Simulation summary

Formula & Symmetry & Case & Theory & Remark & Result & experiment \\
\hline
Na2TaNbO6 & P4/m & +3% biaxial strain in the (001) plane, other dimensions held & HSE06@PBE & - & computed energy band gap 3.67 eV & - \\
hexagonal HfN2Ti & P-6m2, No. 187 & - & PBEsol & doubtful & average band velocity magnitude at EF 4.250 10⁵ m/s & - \\
hexagonal AlCo2Cu2In & P-6m2, No. 187 & - & PET-OMat-S (machine-learned potential) & - & mean atomic volume 13.5 Å3/atom & - \\
tetragonal NbO6ScSr2 & P4/mmm, No. 123 & - & PBEsol & doubtful & me* 0.42 m_0 & - \\
trigonal CoLuSeTe & P3m1, No. 156 & - & PBE & - & density of states within about 0.2 eV of the Fermi energy 0.698 states/eV per atom; average band velocity magnitude at EF 3.349 10⁵ m/s & - \\
orthorhombic O4SiSn & Cmmm, No. 65 & - & PET-OMat-S (machine-learned potential) & - & mean atomic volume 10.2 Å3/atom & - \\
trigonal AsBi5Se3Te3 & P3m1, No. 156 & (0001) in-plane biaxial strain of +3% & HSE06 & doubtful: the k-points may have missed a band edge, or a crossing of bands & computed smallest direct gap 0.388 eV & - \\
SnGeO4 & Cmmm & +1% biaxial strain in the (001) plane & WC & - & computed energy band gap 0.82 eV & - \\
cubic CSi7 & P-43m, No. 215 & - & LAK & doubtful: so small a gap may close between the k-points & computed energy band gap 0.05 eV & - \\
monoclinic CsH4LiO5S & Cm, No. 8 & - & PBE & - & mean atomic volume 13.3 Å3/atom & volume = 12.84 Å³/atom (diffraction) \\
trigonal PtS10Sn4 & P-3m1, No. 164 & - & LDA & - & mh* (harmonic average over directions) 1.865 m_0 & - \\
PbSb2O6-type CaSb2O6 & P-31m & +2.25% uniaxial strain along [1-100] & PBEsol & - & mean atomic volume 13.5 Å3/atom & unstrained CaSb2O6 (P-31m): volume = 13.27 Å³/atom (294 K, diffraction) \\
trigonal C3CrMoTa & P3m1, No. 156 & - & r2SCAN & - & net magnetization 0.37 μB/atom & - \\
tetragonal tin disulfide & I-42d, No. 122 & - & PBE & - & mean atomic volume 30.9 Å3/atom & - \\
trigonal Au2CuNi3Sn6 & P-3m1, No. 164 & - & PBE & - & E_f -0.20 eV atom⁻¹ & - \\
B2 PdAl & Pm-3m & - & PBEsol & - & crystal density 7.834 g/cm3; nearest-neighbor distance averaged over all atoms 2.638 Å; a-axis lattice constant 3.047 Å; average nearest-neighbor distance at the 8-coordinate Al site 2.638 Å & density = 7.812 g/cm³ (cubic, phase stable above 1128 K, X-ray), a = 3.043 Å (CsCl type, high-temperature modification, X-ray diffraction) \\